Calculated properties

Crystal  Symmetry  System  Theory  Remark  Result  experiment
Ta4NbGa3  I4/mmm  -  LDA  doubtful  extinction coefficient at 589 nm 3.172  -
1T-VTe2  P-3m1  ferromagnetic order  rev-vdW-DF2  -  volume 25 Å³/atom  VTe2 (C2/m): volume 24.47 Å³/atom (diffraction)
MoRh6Sn  P4/mmm  +1% biaxial strain parallel to (001)  GGA-PBEsol  -  density of states within about 0.2 eV of the Fermi level 0.653 states/eV per atom; energy relative to the unstrained cell 3.579 meV/atom; mean in-plane stress, positive in tension 3.894 GPa  -
ordered PbS0.5Te0.5  R3m  +1% biaxial strain parallel to (0001)  r²SCAN  -  strain normal to the (0001) plane -1.050 %  -
Rb4HfO4  I-42m  -  SevenNet-0+D3(BJ) (machine-learned potential)  without LO-TO splitting  top optical phonon 686 cm-1  -
ordered Pb2Cu2Te0.5S0.5Se2  P-1  -1.2% biaxial strain parallel to (100)  r²SCAN  -  energy relative to the unstrained cell 1.040 meV/atom; mean in-plane stress, positive in tension -0.543 GPa  -
Zr2WRu3Si3  Amm2  +1.5% biaxial strain parallel to (001)  MACE-MPA-0 (machine-learned potential)  -  energy relative to the unstrained cell 5.847 meV/atom; mean in-plane stress, positive in tension 3.896 GPa  -
CuAuSn8  C222  +0.8% biaxial strain parallel to (010)  r²SCAN  -  longest distance from Au to its first shell of neighbours 2.900 Å; strain normal to the (010) plane -1.317 %  -
GaAlSe3  Cmc21  uniaxial [001] strain of +1%  HSE06+D3(BJ)  -  theoretical smallest direct gap 1.793 eV  -
Cs2MnF5  P4/mmm  +1% biaxial strain parallel to (001)  HSE06  not the ground state  theoretical band gap 3.2 eV  -
Au2MoO4  Fd-3m  -  GGA-PBEsol  -  mean electron mass 1.00 m_e  -
CoCu3  Pm-3m  spin-parallel state  GGA-PBEsol  -  net moment 0.3 μB/atom  -
Na2O  P-3m1  -  r²SCAN  -  density 1.857 g/cm³; mean distance to the nearest neighbour 2.284 Å; lattice constant a 3.648 Å; shortest distance from Na to another atom 2.284 Å  Na2O (Fm-3m): density 2.39 g/cm³ (298 K)
TaMo2S4  C2/m  in the unit cell of VMo2S4  MS-PBEl  -  density of states within about 0.2 eV of the Fermi level 0.464 states/eV per atom  -
Ta5Mn3  P4/mmm  uniaxial [001] strain of +0.75%  MACE-MPA-0 (machine-learned potential)  -  energy relative to the unstrained cell 0.760 meV/atom; uniaxial stress, positive in tension 2.095 GPa  -
CaLaGeSn  Amm2  -  r²SCAN  -  transverse speed of sound in a polycrystal 2.517 km/s; elastic Debye temperature 271.7 K  -
ordered BaSi0.5Ge0.5Te3  P-1  P-1-type order, 0% pairs of dissimilar atoms  r²SCAN  -  density 4.972 g/cm³; mean distance to the nearest neighbour 2.739 Å; lattice constant a 9.696 Å; lattice constant b 9.806 Å; lattice constant c 10.17 Å  -
LaZn2In  Pmma  -  PET-OMat-S (machine-learned potential)  without LO-TO splitting  top optical phonon 182 cm-1  -
CoAg7  Fm-3m  in the unit cell of CoPd7  r²SCAN  doubtful  shear modulus (Hill average) 62.63 GPa; Young's modulus (Hill average) 171.2 GPa; elastic constant C11 257.6 GPa; elastic constant C12 193.1 GPa; elastic constant C44 97.42 GPa; Poisson's ratio (Hill average) 0.367  -
Ti4Mn3Fe  P4/mmm  -  PET-OMat-S (machine-learned potential)  -  volume 13 Å³/atom  -
α-PbO2-type SnO2  Pbcn  uniaxial [001] strain of -1.2%  LAK  -  theoretical smallest direct gap 2.501 eV  SnO2 (Pbcn): band gap 3.74 eV (film, optical transmission)
TiSi  Cmmm  +1.5% [001] uniaxial strain, lateral dimensions fixed  SG4  -  lowest optical phonon at the zone centre (negative if imaginary) 146.9 cm⁻¹  -
LaO2  C2/m  -  GGA-PBEsol  -  shear modulus (Hill average) 54.50 GPa; Young's modulus (Hill average) 143.6 GPa; Poisson's ratio (Hill average) 0.318; longitudinal speed of sound in a polycrystal 5.698 km/s; transverse speed of sound in a polycrystal 2.946 km/s  -
TiBi  P63/mmc  started as NiAs type  r²SCAN  -  energy of formation -0.2 eV/atom  -